When ordered PbSe$_{0.25}$S$_{0.75}$ (R$\bar{3}$m, #166) is calculated with r²SCAN, the magnetic moment is 0.0 μB/atom.
We ran r2SCAN+rVV10 on AgSbS (Pnma, #62) and found that its magnetic moment is 0.0 μB/atom.
When BeGeAsP (Cc, #9) is calculated with r2SCAN+rVV10, the shear modulus μ is 65 GPa and the elastic modulus (E) is 155 GPa.
When a (20$\bar{2}$1)-oriented TaMoCo$_{6}$ surface (P$\bar{6}$m2, #187) is calculated with r²SCAN, the surface energy γ is 2.7 J/m².
We ran r²SCAN on Sr3Ni2H9 (P-3m1) and found that its E$_{f}$ is -0.5 eV atom⁻¹.
We ran PBEsol+DMFT at 600 K, paramagnetic on BaEr$_{2}$CoO$_{5}$ (Immm, #71) (remark: 4f moments left out; 4f levels left out) and found that its largest equal-time local moment ⟨m_z²⟩^(1/2) from dynamical mean-field theory (DMFT) is 2.86 μB, its max. long-lived local moment m$_{z}$ (DMFT, PM phase) is 2.82 μB and its PM-phase electronic gap within DMFT is 2.27 eV.
When Sb2TeSe2 (C2/m) is calculated with r²SCAN, the E$_{f}$ is -0.2 eV atom⁻¹.
We ran r²SCAN on Zr3S (P42/n) and found that its mean atomic volume is 19 Å³/atom.
When Ti$_{5}$NbFe$_{4}$ (R$\bar{3}$m, #166) is calculated with revTPSS, the E$_{f}$ is -0.2 eV atom⁻¹.
We ran r²SCAN on ZrMo$_{7}$ (Im$\bar{3}$m, #229) and found that its calculated E$_{g}$ is 0.0 eV.
When γ′-Fe$_{4}$N is calculated with PBEsol+DMFT at 600 K with a fixed double counting, the minimum of the magnetic-ion character at the VBM and at the CBM (DMFT, 0 if gapless or if the gap is set by a wide band) is 0.00 %.
We ran HSE06 on MgBe2Se3 (Cc) and found that its calculated direct band gap is 3.83 eV.
When Ga$_{4}$Sn$_{3}$O$_{12}$ (P$\bar{1}$, #2) is calculated with HSE06, the calculated E$_{g}$ is 3.5 eV.
When C$_{4}$H$_{2}$ON$_{3}$ClF$_{6}$ (P$\bar{1}$, #2) is calculated with r2SCAN+D4, the calculated direct band gap is 3.50 eV.
We ran the RPA on the bulk modulus (on PBEsol's orbitals) on NaNbO2 (P63/mmc) and found that its bulk modulus K calculated within the RPA is 157 GPa.
We ran r²SCAN on Nb$_{4}$O$_{5}$ (P4$_{2}$/nmc, #137) and found that its density is 7.02 g/cm³, its decomposition energy (negative if stable) is 14 meV per atom and its atomisation energy per atom is 6.85 eV atom⁻¹.
When MgCN$_{2}$ (R$\bar{3}$m, #166) (metal: Mg) is calculated with r²SCAN, the reduction limit V$_{red}$ (vs. Mg) is 0.40 V, the theoretical Mg capacity of the first reduction plateau is 1667 mAh/g, the oxidation potential vs. Mg metal is 1.51 V and the first-step Mg extraction capacity is 833 mAh/g.
When Co$_{4}$ZnSi$_{3}$ (R3, #146) is calculated with r2SCAN+DMFT at 600 K with a fixed double counting, the minimum of the magnetic-ion character at the VBM and at the CBM (DMFT, 0 if gapless or if the gap is set by a wide band) is 0.00 % and the mean long-time local moment on cobalt in dynamical mean-field theory is 0.21 μB.
When SrSn$_{3}$S$_{4}$ (Pm, #6) is calculated with r²SCAN, the shear modulus μ is 22 GPa and the elastic modulus (E) is 55 GPa.
When LiCaP (Pnma) is calculated with r²SCAN, the mean atomic volume is 19 Å³/atom.
When Ni7O8 (Fm-3m) is calculated with r2SCAN+U, the mean atomic volume is 10 Å³/atom.
We ran derived from diffusion Monte Carlo on cohesion (with LDA's fixed nodes) and from the RPA on formation and cohesion (on r2SCAN's orbitals) on 24R-SiC and found that its RPA underbinding in the cohesive energy is 0.37 eV atom⁻¹.
When montebrasite (LiAl(PO$_{4}$)(OH)) is calculated with r²SCAN, the mean atomic volume is 9 Å³/atom. In the lab, it shows a volume of 8.90 Å³/atom (diffraction).
When BaTaO$_{3}$ (P6$_{3}$/mmc, #194) is calculated with the RPA on formation and cohesion (on r2SCAN's orbitals), the RPA-calculated E$_{form}$ is -3.03 eV atom⁻¹ and the RPA cohesive energy is 6.48 eV atom⁻¹.